{"compound": "SiTe", "space_group": "R3m", "method": "HSE06", "calculated band gap Eg [eV]": 0.18, "observed": "SiTe (amorphous): optical gap 1.24 eV (mobility edge to mobility edge transition, pump-probe reflectivity)"}
{"compound": "CuIn2PSe2", "space_group": "Cc", "method": "HSE06", "atomic volume [Å^3/atom]": 25.2}
{"compound": "ZnAl", "space_group": "R-3m", "method": "r²SCAN", "atomic volume [Å^3/atom]": 15.2}
{"compound": "YTiGe", "space_group": "I4/mmm", "method": "r2SCAN+rVV10", "atomic volume [Å^3/atom]": 21.0, "observed": "volume 20.85 Å³/atom (diffraction)"}
{"compound": "VGe2 (11-20)", "space_group": "P6222", "method": "GGA-PBEsol", "specific surface energy [J m⁻²]": 1.60}
{"compound": "AgPb4O4Cl", "space_group": "P4/n", "method": "r2SCAN+rVV10", "atomic volume [Å^3/atom]": 20.8, "observed": "volume 21.02 Å³/atom (diffraction)"}
{"compound": "ordered Ba0.5Sr0.5O2 (100)", "space_group": "C2/m", "method": "r²SCAN", "ionization energy [eV]": 4.79}
{"compound": "YNi4Zn8 (110)", "space_group": "I4/mmm", "system": "no spin", "method": "r²SCAN", "E_vac − EF [eV]": 4.24}
{"compound": "ScNb2Al4", "space_group": "I4/mmm", "method": "r²SCAN", "magnetic moment per atom [μB per atom]": 0.00}
{"compound": "Sr3Ti2O6", "space_group": "I4/mmm", "method": "r²SCAN", "shear modulus G [GPa]": 74, "Young's modulus [GPa]": 186}
{"compound": "TiCo", "space_group": "Pm-3m", "method": "GGA-PBEsol", "B0 [GPa]": 180, "observed": "bulk modulus 154 GPa"}
{"compound": "HgBe2S3", "space_group": "Fdd2", "method": "G0W0@r2SCAN", "calculated Eg^QP (G₀W₀) [eV]": 3.61}
{"compound": "Hf2CoPd", "space_group": "Fm-3m", "method": "r²SCAN", "shear modulus G [GPa]": 50, "Young's modulus [GPa]": 135}
{"compound": "VO(AsO4)", "space_group": "P21/c", "method": "DD-r2SCANH with spin-orbit coupling", "DD-r2SCANH minimum direct gap minus fundamental gap [eV]": 0.01}
{"compound": "Ba3P6O6N8", "space_group": "P-3", "method": "derived from a search for surface states (r2SCAN)", "remark": "may differ on a face or cut of like energy", "bulk bandgap retention at the surface with a semilocal functional [%]": 71}
{"compound": "CsCl-type SrTe", "method": "r2SCAN+rVV10", "magnetic moment per atom [μB per atom]": 0.00}
{"compound": "Sb3O2Se3", "space_group": "I4/mmm", "method": "r2SCAN+rVV10", "magnetic moment per atom [μB per atom]": 0.00}
{"compound": "Ti3AlC2", "space_group": "P63/mmc", "system": "dilute limit of Ag doping", "method": "GGA-PBEsol", "Ag solution enthalpy [eV]": 0.47, "solution energy of Ag referenced to its chemical potential at saturation [eV]": 0.47, "lattice volume change per dissolved silver atom [Å³]": 1.9}
{"compound": "Sc2Ni3Ge5", "space_group": "Ibam", "method": "r²SCAN", "shear modulus G [GPa]": 46, "Young's modulus [GPa]": 123}
{"compound": "CuHf6N4", "space_group": "R-3m", "method": "r²SCAN", "volumetric mass density [g cm⁻³]": 13.07, "energy above the convex hull of competing phases [meV/atom]": 69, "atomisation energy per atom [eV/atom]": 6.98, "density of states at the Fermi level [per eV per atom]": 0.31}
{"compound": "ZnInPS", "space_group": "R3m", "system": "gap: HSE06, wavelength: 589, thickness: 500", "method": "r2SCAN with independent particles and HSE06's gap, where absorption reaches 1 per μm", "absorption onset (α = 1 μm⁻¹) [eV]": 1.82}
{"compound": "brannerite CdV2O6", "method": "r²SCAN", "magnetic moment per atom [μB per atom]": 0.00}
{"compound": "Sc3ZrON3", "space_group": "I-43m", "system": "no spin", "method": "r²SCAN", "heat of formation [eV/atom]": -2.39}
{"compound": "Cu3AsSe3S", "space_group": "Cm", "method": "RPBE", "remark": "−0.22 eV and −0.49 eV on other faces", "hydrogen adsorption energy calculated with the RPBE functional [eV]": -0.27}
{"compound": "Bi3InSn2Se8", "space_group": "C2/m", "method": "the study of doping limits (r2SCAN+rVV10, against HSE06's band edges)", "n-type dopability limit below the conduction-band minimum (CBM) [eV]": -0.03, "Fermi-level limit for hole doping, measured upward from the top of the valence band [eV]": 0.48, "higher of the two doping limits, each measured into the gap from its band edge [eV]": 0.48}
{"compound": "Mg2CdZnO4", "space_group": "I-42m", "method": "a fit to the RPA's screening (on r2SCAN's bands)", "screening parameter μ [Å⁻¹]": 1.36}
{"compound": "rock-salt CaTe", "space_group": "Fm-3m", "method": "r²SCAN", "heat of formation [eV/atom]": -1.93, "observed": "formation enthalpy -65 kcal/mol (NaCl type, 298 K)"}
{"compound": "LiY(SO4)2", "space_group": "I-4", "method": "r²SCAN", "calculated band gap Eg [eV]": 5.92}
{"compound": "KBaBiWO6 (100)", "space_group": "F-43m", "system": "against: GaAs", "method": "band alignment (HSE06, as a correction to r2SCAN+rVV10)", "remark": "about 1.9 eV less on a face of like energy; a learned potential puts a cut that couldn't be used 0.07 J/m² lower; the crystal distorts in a learned potential", "HSE06 CBO vs. GaAs [eV]": 2.82}
{"compound": "GaRhF6", "space_group": "R-3", "method": "r2SCAN, from the elastic constants", "polycrystalline longitudinal sound velocity [km/s]": 4.66, "polycrystalline transverse sound velocity [km/s]": 2.90, "θD from the elastic constants Cij [K]": 396}
{"compound": "AuCd3", "space_group": "P63cm", "method": "r2SCAN+rVV10", "atomic volume [Å^3/atom]": 20.4, "observed": "volume 20.38 Å³/atom (diffraction)"}
{"compound": "Mg2ZnS3 (010)", "space_group": "Cc", "system": "atoms: as cut, against: GaAs", "method": "band alignment (HSE06, as a correction to r2SCAN+rVV10)", "HSE06 CBO vs. GaAs [eV]": 1.81, "HSE06 valence band offset (hole barrier) from GaAs [eV]": 0.90, "barrier height min(Φe, Φh) from GaAs at the HSE06 level [eV]": 0.90}